Calculated properties

We ran GW (G₀W₀@PBE) on zinc-blende gallium(III) arsenide in F-43m (at 2 GPa) and found that its theoretical electronic band gap is 1.23 eV. In the lab, GaAs (sphalerite, F-43m) at ambient pressure shows a band gap of 1.43 eV (at Γ). We ran LAK on oldhamite (calcium sulphide) and found that its theoretical electronic band gap is 3.14 eV. As measured, CaS (Fm-3m) has a band gap of 4.4 eV. When hexagonal rubidium antimonide is calculated with PBEsol (remark: doubtful: the gap is so narrow that the bands may be crossed or inverted), the theoretical electronic band gap is 0.10 eV. In the lab, Rb3Sb (cubic, Li3Bi type, Fm-3m) shows a band gap of 1.0 eV (p-type). When InGaAlP3 in P3m1 (+2.4% uniaxial strain along [0001]) is calculated with HSE06@PBE, the theoretical electronic band gap is 1.86 eV. We ran PW91 on Al2GaN3 in P3m1 ((0001) biaxial strain, ε = -3%) and found that its theoretical electronic band gap is 2.87 eV. Experiment gives Al2GaN3 (alloy, P63mc) a band gap of 4.87 eV (film, optical transmittance and reflectance). When half-Heusler IrSbTi is calculated with GW (G₀W₀@PBE), the theoretical electronic band gap is 1.25 eV. In experiments on IrSbTi (F-43m), the optical gap is 2.4 eV (diffuse reflectance). We ran PBEsol+SOC on rock-salt GeS in Fm-3m (remark: doubtful: so small a gap may close between the k-points) and found that its theoretical electronic band gap is 0.06 eV. In the lab, GeS (orthorhombic) shows a band gap of 1.6 eV (indirect). We ran r2SCAN on C in Fd-3m (+1.6% biaxial strain in the (001) plane) and found that its theoretical electronic band gap is 3.76 eV. As measured, unstrained C (diamond II, Fd-3m) has a band gap of 5.47 eV. We ran PBEsol on ordered Ge0.25Si0.75 in P-4m2 ((001) biaxial strain, ε = -0.8%) and found that its theoretical electronic band gap is 0.16 eV. We ran PBE0@PBE on antifluorite lithium sulphide in Fm-3m and found that its theoretical electronic band gap is 4.98 eV. When hexagonal cadmium selenide ((0001) biaxial strain, ε = -3%) is calculated with PBE+D3(BJ), the theoretical electronic band gap is 0.56 eV. As measured, unstrained CdSe (wurtzite, P63mc) has a band gap of 1.73 eV. We ran LDA on rock-salt cesium fluoride and found that its theoretical electronic band gap is 5.19 eV. When it is measured, the band gap is 9.9 eV. We ran GW (G₀W₀@PBE) on ordered AlP0.5Sb0.5 in P-4m2 (uniaxial strain ε = +2% along [100]) and found that its theoretical electronic band gap is 1.11 eV. We ran rSCAN on 2H-aluminum nitride (-2.25% strain along [11-20], no Poisson relaxation) and found that its theoretical electronic band gap is 5.23 eV. When unstrained AlN (2H, P63mc) is measured, the band gap is 6.2 eV (300 K). When sodium hydrogen difluoride in R-3m is calculated with GW (G₀W₀@PBEsol), the theoretical electronic band gap is 11.58 eV. When cubic Laves phase HfW2 is calculated with optB88-vdW, the theoretical electronic band gap is 0.00 eV.